orthorhombic Ag2Mg2SrBa in Cmcm by DFT (PBEsol) -> mean atomic volume 28.8 Å3/atom
Ba4Zr3TiO12 in P4/mmm by r2SCAN meta-GGA -> mean atomic volume 14.4 Å3/atom
rhombohedral iron platinum (FePt) in R-3m by PET-OMat-S (machine-learned potential) -> mean atomic volume 14.1 Å3/atom; vs measured: FePt (P4/mmm): volume 13.80 Å³/atom (diffraction)
CaPdCl6 in R-3m by r2SCAN+D3(BJ) -> mean atomic volume 28.0 Å3/atom
orthorhombic In2Pb2O5 in Immm by DFT (PBEsol) -> mean atomic volume 24.2 Å3/atom
trigonal Ga2Cu3Ti5 in P3m1 by PET-OMat-S (machine-learned potential) -> mean atomic volume 15.5 Å3/atom
Nb3Se2 in I4/mmm, +3% biaxial strain in the (001) plane by r2SCAN+D3(BJ) -> mean atomic volume 20.0 Å3/atom
trigonal carbon ditelluride (CTe2) in P-3m1 by rVV10 -> mean atomic volume 22.2 Å3/atom
monoclinic Zn2HgCdTe4 in Cm, -1% biaxial strain parallel to (001) by Stillinger-Weber (force field) -> mean atomic volume 30.6 Å3/atom
triclinic C12H4I4Se2S4 in P-1, at 8 GPa by r2SCAN+rVV10 -> mean atomic volume 14.0 Å3/atom
CsRbTeSe in P3m1 by PET-OMat-S (machine-learned potential) -> mean atomic volume 48.0 Å3/atom
GaAl3SbAs3 in P3m1 by GFN1-xTB (tight binding) -> mean atomic volume 23.2 Å3/atom
trigonal Ge4Si7C in P3m1 by r2SCAN meta-GGA -> mean atomic volume 19.3 Å3/atom
hexagonal FeNaH3 in P6_3/mmc, parallel spin alignment by AM05 -> mean atomic volume 10.1 Å3/atom
K2TaAlO6 in P4/mmm, P4/mmm order with 67% unlike pairs by MACE-MPA-0 (machine-learned potential) -> mean atomic volume 12.5 Å3/atom
tetragonal Ru2NpSi2 in I4/mmm by MACE-MPA-0 (machine-learned potential) -> mean atomic volume 16.8 Å3/atom; vs measured: volume 16.33 Å³/atom (diffraction)